Calculated properties

Task: estimate the DFT-LDA result for an isolated sheet of hexagonal BN in P-6m2 (number of layers: 3).
Answer: IP 6.17 eV

Q: What does GGA-PBEsol give for monoclinic InN6Sc5 (100) in C2/m (4.8 Å thick film)?
A: The E_surf is 3.16 J m-2.

When Na3Sb (P63/mmc) is measured, a = 5.36, c = 9.5 Å (α, hexagonal) and the density is 2.67 g/cm³ (hexagonal, calculated from crystal structure).
Task: estimate the GGA-PBEsol result for hexagonal Na3Sb.
Answer: lattice constant a 5.308 Å, cell parameter along the c axis 9.437 Å, crystal density 2.751 g/cm^3, ⟨dNN⟩ 3.102 Å and shortest interatomic contact 3.065 Å

In experiments on bulk SZn (zincblende, F-43m), the band gap is 3.7 eV (300 K).
Q: What does r2SCAN meta-GGA give for zinc-blende SZn (110) in F-43m (11.6 Å thick film)?
A: The calculated energy gap is 2.91 eV.

Task: estimate the rev-vdW-DF2 result for hexagonal CNb2P (11-20) in P63/mmc (4.9 Å thick film) (remark: doubtful: it includes the strain energy of another functional's geometry).
Answer: E_surf 2.68 J m-2

Q: What does HSE06@PBE give for an isolated sheet of orthorhombic MoO6W in Pmn21 (number of layers: 2)?
A: The conduction band minimum below the vacuum level is 7.15 eV.

Task: estimate the PBE+D3(BJ) result for a sheet of ZrTiS2Se2 in Pm (2 layers).
Answer: ⟨dNN⟩ 2.497 Å, out-of-plane distance between the outermost atoms 8.906 Å and mean interlayer d-spacing 5.832 Å

Task: estimate the rev-vdW-DF2 result for an isolated sheet of monoclinic SSeW in Cm (1-layer slab) (remark: doubtful).
Answer: average electron effective mass 0.33 m₀

Task: estimate the DFT-LDA result for triclinic AgBeGaS3 in P-1.
Answer: cell volume per atom 18.8 Å3/atom

Task: estimate the r2SCAN meta-GGA result for S substituting for P (site 2 of 3) in TaNbMo4P6 in Cm (1 in 12).
Answer: substitution energy 0.28 eV

Task: estimate the GGA-PBE result for orthorhombic AsPTa2 (010) in Imm2 (5.1 Å thick film) (remark: doubtful: it includes the strain energy of another functional's geometry).
Answer: E_surf 2.58 J m-2

Q: What does PET-OMat-S (machine-learned potential) give for triclinic CGeSi10Sn8 in P1?
A: The bulk modulus B0 is 61 GPa.

Task: estimate the GGA-PBEsol result for the (0001) surface of MgNi4S6 in R-3 (5.3 Å film).
Answer: electron work function 4.85 eV

Q: What does PET-MAD-S 1.6 (machine-learned potential) give for orthorhombic GaIn4P5 (100) in Imm2 (8.2 Å thick film)?
A: The E_surf is 0.72 J m-2.

Experimentally, AsIn (F-43m) has a formation enthalpy of -58.6 kJ/mol (298 K).
Q: What does MACE-MPA-0 (machine-learned potential) give for rock-salt AsIn?
A: The formation energy is -0.05 eV atom⁻¹.

Q: What does mBJ give for CdCr2Se4 in I41/amd?
A: The highest spin magnetic moment among all atomic sites is 2.872 μ_B.

Q: What does GGA-PBE give for tetragonal CuNi in P4/mmm?
A: The magnetic moment is 0.23 μ_B/atom.

Experiment gives unstrained GaSe (R3m) a band gap of 2.0 eV.
Q: What does PBE+D3(BJ) give for 3R-GaSe (at a (0001) biaxial strain of +2%)?
A: The calculated max. energy gap near EF is 0.306 eV and the calculated HOMO-LUMO energy gap ΔEHL is 0.306 eV.

Task: estimate the GGA-PBEsol result for tetragonal CdSe5Zn4 (100) in I-4m2 (6.2 Å thick film).
Answer: conduction band minimum below the vacuum level 3.87 eV

Q: What does GGA-PBE give for tetragonal AuCoZr4 (100) in I422 (6.7 Å thick film)?
A: The electron work function is 3.14 eV.

Q: What does GGA-PBE give for Cd3HgSe2S2 in Pm?
A: The formation energy is -0.53 eV atom⁻¹.

Task: estimate the r²SCAN+D3(BJ) result for a sheet of H4SnN2F2 in C2/m (2 layers).
Answer: out-of-plane distance between the outermost atoms 8.993 Å and mean interlayer d-spacing 4.843 Å

Task: estimate the GGA-PBE result for P at the Se position in hexagonal MoSe2TaTe2 in P-6m2 (doped with 12.5% phosphorus) (remark: doubtful).
Answer: average DOS within approximately ±0.4 eV of the Fermi level 0.513 states/eV per atom

Task: estimate the DFT-LDA result for the (100) surface of TiNbSi4 in Pmma (5.4 Å film).
Answer: average DOS within approximately ±0.2 eV of the Fermi level 0.436 states/eV per atom